compound, symmetry, system, functional, remark, result, measured
Re2Se3S, -, "sheet, +0.75% biaxial strain in its plane", GGA-PBE, doubtful, effective mass of electrons 1.02 m₀, -
Pb2AlTaO6, P4/mmm, -, MACE-MPA-0 (machine-learned potential), without LO-TO splitting, top zone-centre optical mode 675 cm^-1, -
Ge3 Si1, "P3m1, No. 156", +0.75% biaxial strain in the (0001) plane, LDA, without LO-TO splitting, top zone-centre optical mode 403 cm^-1, -
Al2TaNbO8, Pnc2, -, MACE-MPA-0 (machine-learned potential), -, V/N 10.4 Å³/atom, -
C14 Laves phase NbFe2, -, -1.5% biaxial strain in the (0001) plane, TPSS, doubtful, "near-Fermi-level density of states (DOS, window half-width ≈ 0.4 eV) 1.146 states/eV per atom; degree of spin polarisation around EF 7.22 %; maximum spin magnetic moment on a single atom 1.375 μB", -
As1 Ga2 P1, "P3m1, No. 156", at 4.5 GPa, GW (G0W0@PBEsol), -, calculated E_gap 1.68 eV, "As1 Ga2 P1 (alloy, F-43m) at ambient pressure: band gap 2.0 eV (300 K)"
tin dioxide, "Fd-3m, No. 227", -, PET-MAD-S 1.6 (machine-learned potential), -, V/N 28.4 Å³/atom, SnO2 (P42/mnm): volume 11.92 Å³/atom (diffraction)
wurtzite ZnO, P63mc, -2% uniaxial strain along [11-20], GGA-PBE, -, V/N 12.3 Å³/atom, "unstrained ZnO (P63mc): volume 11.90 Å³/atom (293 K, diffraction)"
S5 Se3 W4, "Pm, No. 6", Pm order with 45% unlike pairs, GW (G0W0@PBE), -, calculated E_gap 1.20 eV, -
O4 P1 Ta1, "Cmcm, No. 63", -, r2SCAN+D3(BJ)-ATM, -, V/N 10.9 Å³/atom, -
cubic perovskite cesium cadmium fluoride, "Pm-3m, No. 221", +3% biaxial strain in the (111) plane, GGA-PBE, doubtful, direction-averaged hole mass mh (harmonic mean) 1.183 m₀, -
Hf4ZrN5, I4/mmm, -1% biaxial strain in the (001) plane, r²SCAN, -, out-of-plane strain ε⊥ for the (001) orientation 0.451 %, -
GaB5N4P2, Cm, -, HSE06@PBE, -, calculated lowest direct band-gap energy E_dir 2.403 eV, -
BST50, "Amm2, No. 38", +1.5% biaxial strain in the (001) plane, GGA-PBE, -, largest Ba–ligand distance in the first coordination shell 2.916 Å; out-of-plane strain ε⊥ for the (001) orientation -2.318 %, -
Ge3 Si2 Sn1, "Imm2, No. 44", +0.5% uniaxial strain along [001], GFN1-xTB (tight binding), without LO-TO splitting, top zone-centre optical mode 350 cm^-1, -
O10 Ta3 V1, "Amm2, No. 38", -, WC, doubtful: it includes the strain energy of another functional's geometry, E_form -2.61 eV per atom, -